Computed values

Crystal; Symmetry; System; expt.; Method; Remark; Result
Mo3SSe3Te2; Cm; -; -; PBE+D3(BJ); -; "lattice parameter a 13.35 angstrom; b lattice parameter 3.335 angstrom; c 9.956 angstrom; ρ 7.111 g cm⁻³; mean nearest-neighbour distance 2.524 angstrom; lattice parameter β (conventional cell) 121.2 degrees"
Cd2SSe; P4/mmm; (110) surface, 13.8 Å film; -; LDA; -; E_surf 0.43 J/m2
InB3N4; P-43m; -; -; PBE; -; average electron effective mass 0.91 mₑ
Nb3HfO8; Immm; N atom occupying an O lattice site (NO) (site 3 of 5), sublattice concentration 1/16; -; SevenNet-0 (machine-learned potential); -; substitution energy 3.02 eV
Pt3Se5S; R3; sheet, 1 layer; -; PBE+D3(BJ); doubtful; electron affinity (EA) 4.45 eV
SnPtSSe3; Pm; free-standing 2D crystal, 1-layer; -; vdW-DF-cx; -; cleaving energy 0.43 J/m2
beta-indium(II) selenide; P63/mmc; free-standing 2D crystal, 1-layer; InSe (P63/mmc): band gap = 1.34 eV (as the energy of the lowest free exciton, at 17 K, by optical absorption, on a single crystal); r²SCAN+rVV10; -; calculated energy band gap 2.01 eV
titanium(IV) oxide(B); -; (001)-oriented surface, slab thickness = 19.0 Å; TiO2 (rutile, P42/mnm): mean surface energy = 2.2 J/m² (surface enthalpy); PBE; -; E_surf 0.39 J/m2
Ge2TeSe; Pmc21; sheet, 2 layers; -; rev-vdW-DF2; doubtful: the cells may differ in a second way, such as a distortion that only some of them made, so their differences needn't come from the stated change; cleaving energy 0.44 J/m2
VCr2O6; P42/mnm; (001) surface, 8.6 Å film; -; rSCAN; -; maximum atom-resolved spin moment 2.427 μB
spinel magnesium thioindate; -; -; -; HSE06; -; calculated energy band gap 2.72 eV
BiSbTe3; P2/m; -; -; r²SCAN+D3(BJ); -; calculated smallest direct gap 0.219 eV
W3MoN4; Pmn21; -; -; rVV10; -; mean density of states in a window of roughly ±0.4 eV centred on EF 0.508 states/eV per atom
Ba4Ge2Se4Te3S; Pm; -; -; PBEsol; -; enthalpy of formation -1.27 eV/atom
MnCo3; P4/mmm; -; -; PBEsol; -; lowest ω_opt(Γ) (< 0 if imaginary) 211.9 cm⁻¹
BiSb3Se2Te4; Cm; -; -; PBE+D3(BJ); -; "lattice parameter a 19.76 angstrom; b lattice parameter 4.214 angstrom; c 7.308 angstrom; ρ 6.830 g cm⁻³; mean nearest-neighbour distance 2.989 angstrom; lattice parameter β (conventional cell) 96.99 degrees"
alpha-PbO2-type SnO2; Pbcn; (001) surface, 13.1 Å film; SnO2 (P42/mnm): ionisation energy = 7.9 eV; LAK; -; valence band maximum below the vacuum level 7.58 eV
HfZr3O8; I-42m; -; -; PBE0; -; "calculated widest gap in the density of states around EF 6.584 eV; calculated E_LUMO − E_HOMO 6.584 eV"
Cd2ZnS2Se; Imm2; (010) surface, 6.1 Å film; -; PBEsol; -; electron affinity (EA) 3.92 eV
Mo3CrN4; P-3m1; Al atom occupying a Cr lattice site (AlCr), sublattice concentration 1/4; -; r2SCAN; -; mean density of states in a window of roughly ±0.4 eV centred on EF 0.424 states/eV per atom
InY2AlN4; P3m1; (11-20) surface, 5.4 Å film; -; PBEsol; -; calculated smallest direct gap 0.984 eV
PdSeS; P21/c; Sb atom occupying a S lattice site (SbS), sublattice concentration 1/8; -; r2SCAN; doubtful: it includes the strain energy of another functional's geometry; substitution energy 0.31 eV
Hf3Sb; P63/mmc; (0001)-oriented surface, slab thickness = 10.3 Å; -; r2SCAN; doubtful: it includes the strain energy of another functional's geometry; E_surf 1.22 J/m2
BiSbI5Br; -; free-standing 2D crystal; -; PBE; doubtful: the cell and its end members may not have kept one structure; mixing energy relative to isostructural BiSbI6 and BiSbBr6 sheets 1.215 meV atom⁻¹
Ca2ZnN2; I4/mmm; -; -; PBEsol; doubtful; "average ε∞ 6.453; long-wavelength index of refraction (isotropic average) 2.540"
Cd2SbPS6; -; neutral missing S atom (VS) (3-fold site) in a sheet, 30 atoms per supercell; -; HSE06; -; "calculated widest gap in the density of states around EF 2.544 eV; calculated E_LUMO − E_HOMO 2.544 eV"
Ru2Si; Pnma; (001)-oriented surface, slab thickness = 11.1 Å; -; PBEsol; -; "mean nearest-neighbour distance 2.416 angstrom; film thickness t from the outermost nuclear positions 9.602 angstrom; shortest interatomic distance 2.329 angstrom"
CdSiN2; R3m; Ag atom occupying a Cd lattice site (AgCd), sublattice concentration 1/7; -; PBE; -; "net spin magnetisation per cell 1.074 μB; maximum atom-resolved spin moment 0.159 μB"
Ta2TiC3; Immm; (001)-oriented surface, slab thickness = 14.1 Å; -; PBE; -; "mean nearest-neighbour distance 2.176 angstrom; film thickness t from the outermost nuclear positions 12.55 angstrom; shortest interatomic distance 2.091 angstrom"
TaWN2; P3m1; neutral missing N atom (VN) (next to 3 Ta and 1 W), 32-atom supercell at +0.8% (0001) epitaxial strain; -; PBE; -; mean density of states in a window of roughly ±0.4 eV centred on EF 0.479 states/eV per atom
α-quartz germanium(IV) oxide; P3221; neutral missing Ge atom (VGe), 27 atoms per supercell; -; PW91; -; "net spin magnetisation per cell 4 μB; maximum atom-resolved spin moment 0.826 μB"
1T-hafnium(IV) sulfide; P-3m1; neutral Hf self-interstitial (Hf(i)), 27-atom supercell, Hf-rich conditions; -; LDA; doubtful: it includes the strain energy of another functional's geometry; ΔEf -1.96 eV